Computed values

DFT (r2SCAN) predicts that the Y-Au-Zn compound Y2Au2Zn in P4/mbm has a field gradient Vzz (Au) of 19.2 ×10²¹ V/m², a field gradient's asymmetry (Au) of 0.06, a quadrupole coupling size (Au) of 254 MHz and a highest NQR line (Au) of 127 MHz.

DFT (r2SCAN) gives Ca3PtZn8 in R-3m a field gradient Vzz (Pt) of -9.66 ×10²¹ V/m² and a field gradient's asymmetry (Pt) of 0.00.

As measured, Zn4B6O13 (I-43m) has a thermal conductivity of 30 W/(m K) (298 K). DFT (r2SCAN) gives Zn4B6O13 in I-43m (at 300 K) a lattice thermal conductivity of 29 W/(m K), an isotopically pure lattice thermal conductivity of 29 W/(m K), a lattice thermal conductivity in 100 nm grains of 9.2 W/(m K), a lattice thermal diffusivity of 11 mm²/s, an isochoric heat capacity of 2.56 MJ/(m³ K) and a heat capacity weighted anharmonic linewidth percent of frequency of 0.86.

DFT (r2SCAN) gives the Ta-Co-Zn compound Ta2Co2Zn in P4/mbm (remark: The state that began with all its spins parallel has moments of quite other sizes, and lies 27 meV per spin above this order in r2SCAN, which is far less than in the model. So its spins don't follow the model, and none of these values can be relied on) a Curie Weiss temperature of -163 K, a magnon bandwidth of 587 meV, a fastest magnon speed of 190 km/s and a slowest magnon speed of 64 km/s.

HSE06 + spin-orbit coupling predicts that ZnSe/ZnS0.6875Te0.3125 on ZnSe(001) (remark: the hole barrier from the first layer into the second missed its lab check) has an electron barrier from the first layer into the second of 0.206 eV.

DFT (r2SCAN) predicts that glassy ZrTiHf (atomic ratio Zr:Ti:Hf = 55:38:7) (remark: a learned potential made the glass; the density missed its lab check) has a mean coordination by solid-angle shells of 12.044 and a mean bond length by solid-angle shells of 3.082 Å.

r2SCAN+rVV10 gives Rb2AuTaSe4 (rubidium gold tantalum selenide) in Fddd a field gradient Vzz (Au) of -13.2 ×10²¹ V/m² and a field gradient's asymmetry (Au) of 0.13.

DFT (r2SCAN) gives a neutral aluminum monovacancy (V(Al)) in Cr-Al compound Cr2Al in I4/mmm (Al-rich) (remark: ends as Cr on Al's site beside a vacancy of Cr) a formation energy of 2.01 eV.

DFT (r2SCAN) gives the La-Ni-Ir compound La3NiIr in C2/m a quadrupole coupling size (Ir) of 353 MHz and a highest NQR line (Ir) of 183 MHz.

r2SCAN+rVV10 predicts that Ba6AuP2I3 in C2/m has an electrons per atom (filled shells, I 5p) of 5.7 and a band centre from the Fermi level (filled shells, I 5p) of -5.02 eV.

r2SCAN + spin-orbit coupling gives Co2FeGe (cobalt iron germanide) in P4/mmm a magnetic anisotropy constant of -0.70 MJ/m³.

r2SCAN+U+rVV10 predicts that Mn(SO4)2 in P-1 has an elastic constant (C45) of -2.8 GPa, an elastic constant (C46) of 13.8 GPa and an elastic constant (C56) of -12.6 GPa.